DFT results

zinc molybdenum oxide (ZnMoO4) [P2/c, #13]
functional: r2SCAN meta-GGA
calculated E_gap: 2.5 eV
experiment: band gap = 3.22 eV (wolframite)

LaPdIrGe2 [I-4m2, #119]
functional: N12
calculated E_gap: 0.0 eV

CsK2TlCl4 [P2/m, #10], +2.4% biaxial strain parallel to (001), zero out-of-plane strain
functional: HSE06 hybrid DFT
calculated E_gap: 5.1 eV

MgAgAuGeS4 [I-4, #82]
functional: HSE06 hybrid DFT
calculated E_gap: 1.9 eV

LuIr4Au [F-43m], on the lattice of LuNi4Au
functional: DFT (PBEsol)
calculated E_gap: 0.0 eV

BaMg2O3 [Immm, #71]
functional: QSGW
calculated E_gap: 6.4 eV

Hf2Sn2Se3S5 [Cm, #8]
functional: PBEsol0
calculated E_gap: 2.2 eV

Sr3Sc4O9 [R3]
functional: SOGGA
calculated E_gap: 3.5 eV

Ag2HgSnS4 [I-42m, #121]
functional: r2SCAN meta-GGA
calculated E_gap: 0.3 eV
experiment: Ag2HgSnS4 (wurtzite-stannite, Pmn21): band gap = 1.32 eV

Mg4YSc3Ir2 [Amm2], -2.25% biaxial strain in the (010) plane
functional: AM05
calculated E_gap: 0.0 eV

NaRb4NBr2 [R-3m]
functional: HSE06 hybrid DFT
calculated E_gap: 0.0 eV

LiSnN [P63mc], on the lattice of LiGeN
functional: HSE06 hybrid DFT
calculated E_gap: 0.8 eV

TiSiC2 [P6_3mc, #186], -4.5% biaxial strain parallel to (10-10), zero out-of-plane strain
functional: LAK
calculated E_gap: 1.3 eV

B2 PdLi
functional: AM05
calculated E_gap: 0.0 eV

Mg2CdZn3Te6 [P3m1, #156], +2.4% equibiaxial strain in (0001)
functional: evGW0@r²SCAN
calculated E_gap: 2.3 eV

CdPt2Si2 [C2/m, #12]
functional: r²SCAN+rVV10
calculated E_gap: 0.0 eV

Li2O [P42/mnm], -3.6% biaxial strain in the (110) plane, other dimensions held
functional: r²SCAN+D3(BJ)-ATM
calculated E_gap: 4.1 eV
experiment: unstrained Li2O (Fm-3m): band gap = 8.0 eV

Ru3Zn2Si [P2/m, #10]
functional: HSEsol
calculated E_gap: 0.0 eV

Rb2NaLiS2 [P-4m2, #115], in the unit cell of K2NaLiS2
functional: HSE06 hybrid DFT
calculated E_gap: 4.1 eV

4H-SiC [P63mc]
functional: DFT-LDA
calculated E_gap: 2.2 eV
experiment: band gap = 3.2 eV (4H, 298 K)

Hg2Cd3S4Se [R3m, #160], +3% biaxial strain parallel to (0001), zero out-of-plane strain
functional: HISS
calculated E_gap: 1.1 eV

cubic boron monoarsenide, uniaxially strained by +1% along [001]
functional: DFT (PBEsol)
calculated E_gap: 1.0 eV
experiment: unstrained BAs (cubic (zinc blende), F-43m): band gap = 1.82 eV (single crystal, 300 K, UV-visible absorption)

Fr2AgGaF6 [Fm-3m, #225]
functional: HSE03
calculated E_gap: 4.6 eV

FeNi3Al4 [P4/mmm], +2.4% biaxial strain in the (100) plane
functional: HSE06 hybrid DFT
calculated E_gap: 0.0 eV

RbOsF6 [R-3], on the lattice of KOsF6
functional: r²SCANh
calculated E_gap: 3.2 eV

Mg2HgZnS4 [R3m, #160]
functional: HSE06 hybrid DFT
calculated E_gap: 2.1 eV

Rb2MgCdAs2 [P-4m2, #115]
functional: LDA (VWN)
calculated E_gap: 0.2 eV

BaSrAuAg [F-43m]
functional: HSE06 hybrid DFT
calculated E_gap: 0.0 eV

TiZr2Se3S3 [P1, #1], in the unit cell of HfZr2Se3S3
functional: HSE06+D3(BJ)
calculated E_gap: 0.8 eV

Cs2SiS3 [C2/m, #12], uniaxially strained by -2.25% along [010]
functional: DFT-LDA
calculated E_gap: 2.7 eV

Ga7AlS8 [P3m1, #156], +1% strain along [11-20], no Poisson relaxation
functional: HSE06+D3(BJ)
calculated E_gap: 1.9 eV

InGaAlVAs4 [Pm, #6], uniaxially strained by +2.4% along [100]
functional: HSE06 hybrid DFT
calculated E_gap: 1.1 eV